{"formula": "V3Mo2", "sg": "R-3m", "case": "under uniaxial strain of -2.25% in the [0001] direction", "xc": "HSE06", "volume [Å³/atom]": 14}
{"formula": "indium phosphide", "case": "(110) in-plane biaxial strain of -2%", "xc": "LDA+SOC", "lowest optical phonon at the zone centre (negative if imaginary) [cm⁻¹]": 311.8}
{"formula": "In2GaN2As", "sg": "P3m1", "xc": "MACE-MPA-0 (machine-learned potential)", "shear modulus (Hill average) [GPa]": 33.76, "Young's modulus (Hill average) [GPa]": 89.69, "elastic constant C11 [GPa]": 147.9, "elastic constant C12 [GPa]": 63.87, "elastic constant C13 [GPa]": 55.24, "elastic constant C33 [GPa]": 140.7}
{"formula": "B2 nickel monoaluminide", "xc": "PET-OMAD-S (machine-learned potential)", "shear modulus (Hill average) [GPa]": 61.54, "Young's modulus (Hill average) [GPa]": 163.1, "elastic constant C11 [GPa]": 187.7, "elastic constant C12 [GPa]": 139.6, "elastic constant C44 [GPa]": 113.2, "Poisson's ratio (Hill average)": 0.325, "measured": "shear modulus 71.5 GPa (B2, 298 K), Young's modulus 188 GPa, C11 212 GPa (B2, single crystal, 298 K), C12 137 GPa, C44 113 GPa (β2 (CsCl type), single crystal, 298 K), Poisson's ratio 0.31 (single crystal, aggregate average of measured single-crystal constants)"}
{"formula": "CrIrSe", "sg": "Cmcm", "case": "at the lattice parameters of CrIrTe", "xc": "vdW-DF2", "density of states within about 0.2 eV of the Fermi level [states/eV per atom]": 0.448}
{"formula": "monoclinic nickel tungstate", "case": "(100) in-plane biaxial strain of -1.5%", "xc": "HSE06", "remark": "not the ground state", "lowest optical phonon at the zone centre (negative if imaginary) [cm⁻¹]": 100.3}
{"formula": "Na2CuAsS4", "sg": "I-42m", "xc": "MACE-MPA-0 (machine-learned potential)", "remark": "doubtful: the cell is unstable against strain in DFT", "bulk modulus [GPa]": 35}
{"formula": "SrAu2MgGe", "sg": "Imm2", "xc": "PET-MAD-S 1.6 (machine-learned potential)", "bulk modulus [GPa]": 66}
{"formula": "pyrite-type titanium dioxide", "sg": "Pa-3", "xc": "PBEsol", "highest zone-centre vibration of the computed cell [cm⁻¹]": 669.9}
{"formula": "ZrIn6", "sg": "Fm-3m", "xc": "AM05", "calculated band gap [eV]": 0.0}
{"formula": "D0a NbNi3", "case": "(010) in-plane biaxial strain of +1.6%", "xc": "MS-PBEl", "density of states within about 0.2 eV of the Fermi level [states/eV per atom]": 0.641, "energy relative to the unstrained cell [meV/atom]": 7.650, "mean in-plane stress, positive in tension [GPa]": 6.535}
{"formula": "MgCd3S4", "sg": "I-42m", "xc": "PBEsol", "remark": "without LO-TO splitting", "highest zone-center phonon frequency [cm-1]": 339}
{"formula": "Gd4O4SeS", "sg": "C2/m", "xc": "HSE06", "formation energy [eV/atom]": -3.2}
{"formula": "Ga2Al2N3As", "sg": "Cmm2", "xc": "PET-OMAD-S (machine-learned potential)", "remark": "without LO-TO splitting", "highest zone-center phonon frequency [cm-1]": 590}
{"formula": "MgVI4", "sg": "R-3m", "case": "under uniaxial strain of +2.4% in the [11-20] direction", "xc": "HSE06+D3(BJ)", "net magnetic moment [μB/atom]": 0.5}
{"formula": "Sc4NbV3Si4", "sg": "I-42m", "xc": "BEEF-vdW", "remark": "doubtful: the cell isn't fully relaxed", "volume [Å³/atom]": 17}
{"formula": "Pt2Ag2Zn", "sg": "I4/mmm", "xc": "HSE06", "density of states within about 0.2 eV of the Fermi level [states/eV per atom]": 0.244, "shear modulus (Hill average) [GPa]": 45.81, "Young's modulus (Hill average) [GPa]": 124.3, "elastic constant C11 [GPa]": 221.4, "elastic constant C12 [GPa]": 79.15, "elastic constant C13 [GPa]": 132.8}
{"formula": "Ti6InSi", "sg": "P-6m2", "xc": "PBEsol", "bulk modulus [GPa]": 130}
{"formula": "In4As2NP", "sg": "Cm", "xc": "PBEsol", "remark": "without LO-TO splitting", "highest zone-center phonon frequency [cm-1]": 452}
{"formula": "MgZn3S4", "sg": "P-4m2", "xc": "PBEsol0", "calculated smallest direct gap [eV]": 4.096, "measured": "Zn0.75Mg0.25S (alloy, P63mc): band gap 3.95 eV (film, 300 K, optical transmission)"}
{"formula": "LaZn2P2", "sg": "I4/mmm", "xc": "HSEsol", "volume [Å³/atom]": 18}
{"formula": "MoAu3", "sg": "Pmmn", "xc": "EAM (force field)", "shear modulus (Hill average) [GPa]": 28.73, "Young's modulus (Hill average) [GPa]": 81.17, "Poisson's ratio (Hill average)": 0.412, "longitudinal speed of sound in a polycrystal [km/s]": 3.421, "transverse speed of sound in a polycrystal [km/s]": 1.320, "elastic Debye temperature [K]": 172.3}
{"formula": "Nb2Rh", "sg": "I4/mcm", "xc": "PET-OMat-S (machine-learned potential)", "lowest optical phonon at the zone centre (negative if imaginary) [cm⁻¹]": 69.68}
{"formula": "PbSi7", "sg": "R3", "xc": "r2SCAN", "volume [Å³/atom]": 20}